- ordered Si$_{0.5}$Ge$_{2.5}$P$_4$ in Pm, no. 6: DFT (PBEsol) volume per atom 22.2 Å³ per atom
- YSc5In2N8 in R3m, +3% uniaxial strain along [11-20]: DFT (PBE) volume per atom 12.5 Å³ per atom
- potassium niobium selenide KNbSe$_3$ in R3m, no. 160: DFT (PBEsol) volume per atom 27.1 Å³ per atom
- L10 NiFe in P4/mmm, at 10 GPa: SevenNet-l3i5 (machine-learned potential) volume per atom 10.7 Å³ per atom [experimental value: NiFe (P4/mmm) at ambient pressure: volume = 11.49 Å³/atom (diffraction)]
- tantalum tungsten chromium nitride Ta$_3$W$_2$Cr$_3$N$_4$ in P4mm, no. 99, (001)-plane biaxial strain: -1.2%: DFT (PBE) volume per atom 11.3 Å³ per atom
- In2AlSb3 in C2221: DFT (PBEsol) volume per atom 32.7 Å³ per atom
- γ-CuI in F-43m: PBEsol+D3(BJ) volume per atom 25.6 Å³ per atom [experimental value: volume = 27.74 Å³/atom (diffraction)]
- ordered InGa$_{0.5}$Al$_{0.5}$Se$_3$ in R3, no. 146, ε_[0001] = +3%, uniaxial: CHGNet 0.3.0 (machine-learned potential) volume per atom 24.4 Å³ per atom